DFT results

In6PSb5 (C222)
functional: PET-MAD-S 1.6+D3(BJ) (machine-learned potential)
volume: 32.7 Å³/atom

Cd3 Hg2 Te5 (R3m, #160)
functional: r²SCAN+rVV10
volume: 34.7 Å³/atom

cubic antiperovskite Li₃SeF
functional: SevenNet-l3i5 (machine-learned potential)
volume: 13.0 Å³/atom

Al1 Ta1 V1 (Imma, #74)
functional: MACE-MPA-0 (machine-learned potential)
volume: 15.7 Å³/atom

Au1 Sb1 Sr1 (Amm2, #38)
functional: PBEsol
volume: 27.8 Å³/atom
expt.: Au1 Sb1 Sr1 (P63/mmc): volume = 27.40 Å³/atom (diffraction)

Mg2 Se1 Te1 (R3̄m, #166)
functional: r²SCAN+D3(BJ)
volume: 22.9 Å³/atom

InGa2AlAsSb3 (Cm)
functional: HSE06
volume: 28.8 Å³/atom

Al1 In2 Mg1 Sr2 (P1, #1)
functional: r²SCAN+D3(BJ)
volume: 28.3 Å³/atom

Al1 Ga1 N2 (P4/mmm, #123), at p = 12 GPa
functional: HSE06
volume: 8.4 Å³/atom

In1 O2 Sc1 (P6₃/mmc, #194)
functional: HSE06
volume: 14.0 Å³/atom

Cd2 S3 Te1 Zn2 (R3m, #160), -2% biaxial strain parallel to (0001)
functional: Stillinger-Weber (force field)
volume: 23.5 Å³/atom

InSc (P4/mmm)
functional: PBEsol
volume: 21.6 Å³/atom